* rhombohedral Zn$_{3}$In$_{2}$ (space group R$\bar{3}$m): PBEsol ρλ along the c-axis 10.54 10⁻¹⁶ Ω m²
* vacancy-ordered double perovskite rubidium hexachloroplatinate(IV): PET-OMat-S (machine-learned potential) heat of formation -1.43 eV per atom; vs lab value: formation enthalpy -1245.6 kJ/mol (298 K)
* rhombohedral BaTiO$_{3}$, (0001)-plane biaxial strain: +1.5%: PET-OMAD-S+D3(BJ) (machine-learned potential) E$_{strain}$ 5.724 meV/atom, mean in-plane normal stress in the tension-positive convention 4.749 GPa
* cubic BaZn (space group Pm$\bar{3}$m), keeping the BaCd lattice: revPBE+D3(BJ) density of states N(E) averaged over approximately E$_{F}$ ± 0.2 eV 0.792 states/eV per atom, avg. Fermi velocity v$_{F}$ 5.789 10⁵ m/s
* cubic SrCl$_{2}$, uniaxially strained by -3% along [111]: PBE V/N 29.2 A^3/atom; vs lab value: unstrained SrCl2 (Fm-3m): volume 28.30 Å³/atom (diffraction)
* ZnTe, at 1.5 GPa: LAK conduction-band effective mass 0.12 m0; vs lab value: ZnTe (F-43m) at ambient pressure: electron mass 0.13 m_e
* monoclinic ordered Mg$_{3}$Sb$_{0.5}$As$_{1.5}$ (space group Cm): PBEsol longitudinal sound velocity v$_{l}$ (polycrystalline) 4.715 km s⁻¹, v$_{t}$ (polycrystal) 2.417 km s⁻¹, Θ$_{D}$ (elastic) 286.8 K
* zinc-blende InP (space group F-43m), -0.75% biaxial strain in the (001) plane: Vashishta (force field) V/N 25.1 A^3/atom; vs lab value: unstrained InP (F-43m): volume 25.03 Å³/atom (diffraction)
* hexagonal Mo$_{2}$NP (space group P$\bar{6}$m2): PET-MAD-S 1.6 (machine-learned potential) V/N 12.1 A^3/atom
* zinc-blende AlP: optB86b-vdW V/N 20.7 A^3/atom
* D022 TiAl3 (space group I4/mmm): r²SCAN V/N 15.6 A^3/atom
* GaN, uniaxially strained by -1% along [0001]: PBEsol calculated band gap E$_{g}$ 1.95 eV; vs lab value: unstrained GaN (2H, P63mc): band gap 3.39 eV (300 K)